{"formula": "willemite-II silicon nitride", "sg": "I-43d, No. 220", "xc": "HSE06@PBE", "calculated smallest direct gap [eV]": 5.736, "expt.": "Si3N4 (γ, spinel, Fd-3m): band gap 5.05 eV"}
{"formula": "PbSnTl2I6", "sg": "P4/mmm, No. 123", "case": "fixed Cs2SnPbI6 cell", "xc": "GW (G0W0@PBE)", "calculated smallest direct gap [eV]": 1.003}
{"formula": "Pb2BrI3", "sg": "P3m1, No. 156", "xc": "PBE+D3(BJ)", "calculated smallest direct gap [eV]": 2.212}
{"formula": "rutile-type manganese(II) fluoride", "xc": "r²SCAN", "calculated smallest direct gap [eV]": 3.359, "expt.": "band gap 9.0 eV (rutile)"}
{"formula": "TeBr2 (tellurium dibromide)", "sg": "P4_2/mnm, No. 136", "xc": "HSE", "calculated smallest direct gap [eV]": 1.617}
{"formula": "Ga8P7As", "sg": "R3", "xc": "HSE06@PBE", "calculated smallest direct gap [eV]": 0.581}
{"formula": "PbZrO3 (lead zirconate)", "sg": "Amm2, No. 38", "case": "-1.5% uniaxial deformation along [010]", "xc": "GGA-PBE", "calculated smallest direct gap [eV]": 2.872}
{"formula": "SiGe", "sg": "P6_3/mmc, No. 194", "case": "+2.4% uniaxial deformation along [11-20], cell otherwise fixed", "xc": "GFN1-xTB (tight binding)", "calculated smallest direct gap [eV]": 1.021}
{"formula": "KBiS2", "sg": "R-3m", "xc": "GW (G0W0@PBEsol)", "calculated smallest direct gap [eV]": 2.474, "expt.": "KBiS2 (alloy, Fm-3m): band gap 1.23 eV (diffuse reflectance)"}
{"formula": "CaSrO2", "sg": "R-3m, No. 166", "case": "+1.2% uniaxial deformation along [0001]", "xc": "HSE06+D4", "calculated smallest direct gap [eV]": 5.218}
{"formula": "GaInSe2", "case": "2D slab", "xc": "LDA", "calculated smallest direct gap [eV]": 1.540}
{"formula": "AlB2N3", "sg": "P6_3/mmc, No. 194", "xc": "PBE0@PBE", "calculated smallest direct gap [eV]": 4.598}
{"formula": "ZrNBr (zirconium nitride bromide)", "case": "2D slab, strained -2% along both in-plane axes", "xc": "TPSS", "calculated smallest direct gap [eV]": 2.260}
{"formula": "MgCdSSe", "sg": "P3m1, No. 156", "xc": "HSE", "calculated smallest direct gap [eV]": 2.327}
{"formula": "NaRbO8Cl2", "sg": "R3m, No. 160", "xc": "r2SCAN+rVV10", "calculated smallest direct gap [eV]": 5.060}
{"formula": "Sr2GaTaO6", "sg": "Fm-3m", "case": "+1% biaxial strain in the (110) plane", "xc": "GLLB-SC", "calculated smallest direct gap [eV]": 6.517}
{"formula": "Ba2HgAl2O6", "sg": "R-3m", "xc": "PBE+D3", "calculated smallest direct gap [eV]": 1.030}
{"formula": "α-GaPO4", "sg": "P3121", "xc": "HSE06@PBE", "calculated smallest direct gap [eV]": 6.415, "expt.": "band gap 7.1 eV"}
{"formula": "In3Se2S", "sg": "Cm, No. 8", "case": "+1.5% (001) biaxial strain", "xc": "PBE+D3(BJ)", "calculated smallest direct gap [eV]": 0.185}
{"formula": "Mg2ZnO3", "sg": "I4/mmm", "case": "+4.5% shear strain between [001] and [110]", "xc": "GW (G0W0@PBEsol)", "calculated smallest direct gap [eV]": 5.164}
{"formula": "Cu5In3O4", "sg": "Pm, No. 6", "xc": "GGA-PBEsol", "remark": "doubtful: the gap is so narrow that the bands may be crossed or inverted", "calculated smallest direct gap [eV]": 0.254}
{"formula": "Ti2ZrPb3O9", "sg": "P-3m1, No. 164", "xc": "PBE0", "calculated smallest direct gap [eV]": 4.232}
{"formula": "GeS2", "sg": "Ibam", "case": "+2.4% biaxial strain in the (001) plane, other dimensions held", "xc": "rVV10", "calculated smallest direct gap [eV]": 1.734}
{"formula": "GeSi2O6", "sg": "C222, No. 21", "case": "under biaxial strain of +1.6% in the (010) plane, other dimensions fixed", "xc": "HSE06@PBE", "calculated smallest direct gap [eV]": 6.207}